{"compound": "orthorhombic silver aluminum selenide (AgAlSe2)", "space_group": "Fdd2", "method": "hybrid DFT (HSE06)", "average volume per atom [A^3/atom]": 24.8, "measured": "AgAlSe2 (I-42d): volume 23.83 Å³/atom (diffraction)"}
{"compound": "trigonal GdYPd6In intermetallic", "space_group": "P3m1", "method": "MACE-MPA-0 (machine-learned potential)", "average volume per atom [A^3/atom]": 19.4}
{"compound": "cubic silver niobium oxide (AgNbO3)", "space_group": "Pm-3m", "method": "DFT (r2SCAN)", "average volume per atom [A^3/atom]": 12.4, "measured": "AgNbO3 (Pbcm): volume 12.15 Å³/atom (292 K, diffraction)"}
{"compound": "hexagonal yttrium rhodium aluminum germanide (Y3RhAl3Ge2)", "space_group": "P-62m", "method": "DFT (r2SCAN)", "average volume per atom [A^3/atom]": 19.7}
{"compound": "tetragonal strontium iridium copper antimonide (Sr2Ir4CuSb3)", "space_group": "P-4m2", "method": "DFT (r2SCAN)", "average volume per atom [A^3/atom]": 20.9}
{"compound": "tetragonal PrCu9Cd2 intermetallic", "space_group": "P4/mbm", "method": "DFT-PBEsol", "average volume per atom [A^3/atom]": 14.2}
{"compound": "rhombohedral Au3TaSeS3", "space_group": "R3m", "method": "hybrid DFT (HSE06)", "average volume per atom [A^3/atom]": 26.9}
{"compound": "tetragonal Fe4Pd5 intermetallic", "space_group": "I4/mmm", "method": "MEAM (force field)", "average volume per atom [A^3/atom]": 13.7}
{"compound": "NaInSi2O6 clinopyroxene", "method": "hybrid DFT (HSE06)", "average volume per atom [A^3/atom]": 11.7, "measured": "volume 11.59 Å³/atom (diffraction)"}
{"compound": "Ga2Al3P3Sb2", "space_group": "Imm2", "method": "DFT (r2SCAN)", "average volume per atom [A^3/atom]": 23.6}
{"compound": "hexagonal lanthanum indium antimonide (La6In2Sb)", "space_group": "P-62m", "method": "DFT (r2SCAN)", "average volume per atom [A^3/atom]": 33.9}
{"compound": "monoclinic tin lead mercury selenide (Sn2Pb3HgSe6)", "space_group": "C2/m", "method": "DFT (r2SCAN)", "average volume per atom [A^3/atom]": 27.9}
{"compound": "monoclinic La6As2SbBi3", "space_group": "C2/m", "method": "DFT (r2SCAN)", "average volume per atom [A^3/atom]": 34.1}
{"compound": "tetragonal ScAg2Zn intermetallic", "space_group": "P4mm", "method": "DFT-PBEsol", "average volume per atom [A^3/atom]": 17.2}
{"compound": "trigonal CdHgSSe", "space_group": "P3m1", "method": "Stillinger-Weber (force field)", "average volume per atom [A^3/atom]": 26.4}
{"compound": "BaSr3Zn8Al2Sn6", "space_group": "Fmm2", "method": "DFT-PBEsol", "average volume per atom [A^3/atom]": 22.9}